DFT results

As4 Na4 Si1 Sr2 (space group #9)
functional: HSE06 hybrid DFT
atomic volume: 26.6 A^3/atom

Al2 Au3 Cu4 (space group #2)
functional: r2SCAN meta-GGA
atomic volume: 14.1 A^3/atom

C2 Ho1 Ta1 (space group #166)
functional: r2SCAN meta-GGA
atomic volume: 13.0 A^3/atom

MnFeAs (space group P-62m)
functional: r2SCAN meta-GGA
atomic volume: 14.2 A^3/atom
experimental value: volume = 13.38 Å³/atom (diffraction)

Pt3 S2 (space group #1), no spin
functional: r2SCAN meta-GGA
atomic volume: 17.1 A^3/atom

Ga1 Nb5 (space group #65)
functional: r2SCAN meta-GGA
atomic volume: 17.5 A^3/atom

Ni6 Ti1 Zn1 (space group #123)
functional: r2SCAN meta-GGA
atomic volume: 11.2 A^3/atom

Dy1 S6 Sb3 (space group #11)
functional: r²SCAN+rVV10
atomic volume: 23.5 A^3/atom

dipotassium sulfite (K<sub>2</sub>SO<sub>3</sub>) (space group #164)
functional: r²SCAN+rVV10
atomic volume: 17.3 A^3/atom

Aurivillius-phase Bi<sub>2</sub>W<sub>2</sub>O<sub>9</sub> (space group #60)
functional: r²SCANh
atomic volume: 13.5 A^3/atom
experimental value: volume = 13.41 Å³/atom (298 K, diffraction)

Au4 Ca1 Pd2 (space group #139)
functional: r2SCAN meta-GGA
atomic volume: 18.5 A^3/atom

Co1 Ni1 Zr2 (space group #225)
functional: r2SCAN meta-GGA
atomic volume: 16.5 A^3/atom